formula, symmetry, case, method, remark, result, measured
SrPb3S4, R-3m, -1% uniaxial strain along [1-100], HSE, -, computed band gap 1.46 eV, -
LaN, F-43m, -, AM05, -, computed minimum direct band gap 2.302 eV, -
CsAlTe2, I4/mcm, -, SG4, -, E_form -0.71 eV per atom, -
Bi2GeS, I-42d, on the lattice of Tl2GeS, r²SCAN, without LO-TO splitting, highest Γ-point phonon frequency 196 cm-1, -
Al2B3N5, Imm2, at 3 GPa, GGA-PBEsol, -, volume per atom 7.5 Å3/atom, -
TiMo2N, P4/nmm, -, GGA-PBEsol, without LO-TO splitting, highest Γ-point phonon frequency 645 cm-1, -
AgInTe2, I-42d, at 1.5 GPa, r²SCAN, -, lowest optical phonon frequency at Γ (imaginary shown as negative) 24.39 cm-1, -
vacancy-ordered double perovskite Cs2SnBr6, Fm-3m, -, HSE, -, volume per atom 38.4 Å3/atom, -
InAl4P5, Cm, -, r²SCAN, -, mass per unit volume 2.921 g/cm³; average nearest-neighbor distance 2.384 Å; length of lattice vector a 13.03 Å; unit cell dimension b 3.930 Å; unit-cell parameter c 9.630 Å; cell angle beta (conventional cell) 119.5 °, -
VC2, P6/mmm, on the lattice of VB2, HSE, -, DOS near E_F (about ±0.2 eV) 0.386 states/eV per atom; electron spin polarization in an energy window around E_F 30.27 %; maximum atom-resolved spin moment 1.607 μ_B, -
MgCuP, P6_3mc, -, PET-OMAD-S (machine-learned potential), doubtful: it relaxed to a cell whose proportions differ from the given one's by over 8%, B_0 87 GPa, -
SrAu4Ag, F-43m, -, WC, doubtful, DOS near E_F (about ±0.2 eV) 0.399 states/eV per atom, -
TiMo3S2Se6, P3m1, -, HSE06+D3(BJ), -, computed band gap 0.00 eV, -
Ta4W5, P-3m1, -, EAM (force field), -, arithmetic mean of the Voigt and Reuss shear moduli 109.9 GPa; Hill-averaged Young's modulus 287.3 GPa; c11 405.7 GPa; c12 178.6 GPa; c13 165.0 GPa; c33 409.4 GPa, -
Sc3Sb2Se, Immm, -, vdW-DF-cx, -, DOS near E_F (about ±0.2 eV) 0.393 states/eV per atom, -
C15 TaV2, Fd-3m, +1.6% biaxial strain in the (111) plane, SCAN+rVV10, -, volume per atom 14.8 Å3/atom, unstrained TaV2 (Fd-3m): volume = 15.29 Å³/atom (diffraction)
Cs2Ti2O5, C2/m, -, WC, doubtful, m_e* 3.55 m_e, -
Y6In2GaP3, C2/m, -, r²SCAN, -, volume per atom 25.7 Å3/atom, -
Ta2NbMoP4, P3m1, -, GGA-PBEsol, -, E_form -0.97 eV per atom, -
SnGe4C, I-4m2, at 3 GPa, GGA-PBEsol, -, DOS near E_F (about ±0.2 eV) 0.244 states/eV per atom, -
SrYAu2Ga2, P-3m1, -, r²SCAN, -, E_form -0.83 eV per atom, -
Hf4Au4InGa3, P-43m, at 4 GPa, r²SCAN, -, volume per atom 20.0 Å3/atom, -
CV2, P-3m1, +1.2% uniaxial strain along [11-20], HSE, -, computed band gap 0.00 eV, "unstrained VC0.5 (alloy, orthorhombic, Pbcn): band gap = 0 eV (a metal, no gap)"
SC16 GaAs, Pa-3, +2.25% biaxial strain in the (111) plane, PBEsol+D3(BJ), -, volume per atom 21.0 Å3/atom, unstrained GaAs (F-43m): volume = 22.59 Å³/atom (diffraction)